Compound; Symmetry; Case; Functional; Remark; Result; experimental value
Pb3CaO2Po2; #74; -; hybrid DFT (HSE06); -; "mass density 8.487 g cm⁻³; mean distance to the closest neighbouring atom 2.594 Å; a-axis length 6.767 Å; unit cell dimension b 6.783 Å; lattice constant c 18.96 Å; mean nearest-neighbor distance dNN(Pb) 2.450 Å"; -
Ag4Zr; #87; (110) surface plane, 9.2 Å thick film; v2-sregTM; -; WF 4.45 eV; -
Mo2W3Nb; #74; (110) surface plane, 8.1 Å thick film; MS0; -; near-Fermi-level density of states (DOS, window half-width ≈ 0.2 eV) 0.756 states/eV per atom; -
PtCo2Fe3; #164; -; DFT-PBEsol; -; "a-axis length 4.047 Å; lattice constant c 5.042 Å; mass density 11.15 g cm⁻³; mean distance to the closest neighbouring atom 2.437 Å; separation of the closest pair of atoms 2.398 Å"; -
Rh3Ru4; #176; (0001) surface plane, 8.5 Å thick film; DFT (r2SCAN); -; γ_surf 2.60 J/m²; -
ReSSe; #119; Br-for-S substitution, 1/8 substitution; hybrid DFT (HSE06); doubtful; calculated max. energy gap near EF 0.544 eV; undoped ReSSe (alloy, P-1): optical gap 1.39 eV (exciton peak in optical absorption)
MoBaF6; #166; (11-20) surface plane, 7.5 Å thick film; DFT (r2SCAN); -; γ_surf 0.12 J/m²; -
Ga4PdRh2Y; #166; -; DFT-PBEsol; -; ΔHf -0.69 eV per atom; -
PdIrBaO6; #149; -; BEEF-vdW; doubtful: it includes the strain energy of another functional's geometry; ΔHf -1.13 eV per atom; -
Rh5Ge2Si; #55; -; r2SCAN+D3(BJ); -; atomic volume 13.6 A^3/atom; -
ScOCl; -; Br substituting for Cl in a sheet, 1 in 8; hybrid DFT (HSE06); -; VBM depth below vacuum 8.77 eV; -
Bi4Sb2SeTe8; P3m1; neutral Se-on-Te antisite (site 6 of 8), 45-atom cell, from the pure elements; rVV10; -; energy of formation -0.19 eV; -
YLaCa2; #99; (110) surface plane, 10.5 Å thick film; MS-PBEl; -; near-Fermi-level density of states (DOS, window half-width ≈ 0.2 eV) 1.341 states/eV per atom; -
PdRh2Mg6; #164; (0001) surface plane, 16.9 Å thick film; MS-B86bl; -; near-Fermi-level density of states (DOS, window half-width ≈ 0.2 eV) 0.318 states/eV per atom; -
Ca2Zn3; Immm; -; DFT-PBEsol; -; near-Fermi-level density of states (DOS, window half-width ≈ 0.2 eV) 0.583 states/eV per atom; -
Cu4Pt2Co; #71; (010) surface plane, 7.2 Å thick film; DFT-PBEsol; -; total magnetic moment per atom 0.32 μ_B/atom; -
ordered Cs2Ba0.5Sr0.5CdAs2; #121; -; DFT (r2SCAN); -; atomic volume 37.2 A^3/atom; -
BeHg3S4; P1; Sb substituting for Hg (site 3 of 3), 1 in 12; DFT (LDA); -; "calculated max. energy gap near EF 0.485 eV; calculated highest occupied to lowest unoccupied eigenvalue gap 0.000 eV"; -
VAgF6; #148; -; DFT (r2SCAN); -; "calculated max. energy gap near EF 1.198 eV; calculated highest occupied to lowest unoccupied eigenvalue gap 1.198 eV"; -
HfS3; #11; Al-for-Hf substitution, 1/8 substitution; DFT (LDA); -; "net spin magnetic moment per cell 0.961 μB; maximum site-projected spin moment 0.115 μB"; -
Ni4Cr; #87; (001) surface plane, 3.4 Å thick film; DFT (r2SCAN); -; "mean distance to the closest neighbouring atom 2.382 Å; z_max − z_min of the slab's atomic positions 2.430 Å; separation of the closest pair of atoms 2.330 Å"; -
Al3Ga4N7; #160; O-for-N substitution (site 1 of 7), 4.76% O-doped; DFT (r2SCAN); -; "a-axis length 3.149 Å; lattice constant c 54.14 Å; average bond length at the dopant site (4 nearest neighbors) 2.011 Å; relative change in volume per atom 0.750 %"; -
Cu2La2O5; #55; Fe-for-Cu substitution, 1/8 substitution; DFT-PBEsol; -; "near-Fermi-level density of states (DOS, window half-width ≈ 0.4 eV) 0.298 states/eV per atom; DOS spin polarization near EF -15.33 %; net spin magnetic moment per cell 3.107 μB; maximum site-projected spin moment 2.831 μB"; -
PdRh2La2; #127; (100) surface plane, 11.0 Å thick film; rev-vdW-DF2; -; near-Fermi-level density of states (DOS, window half-width ≈ 0.2 eV) 0.423 states/eV per atom; -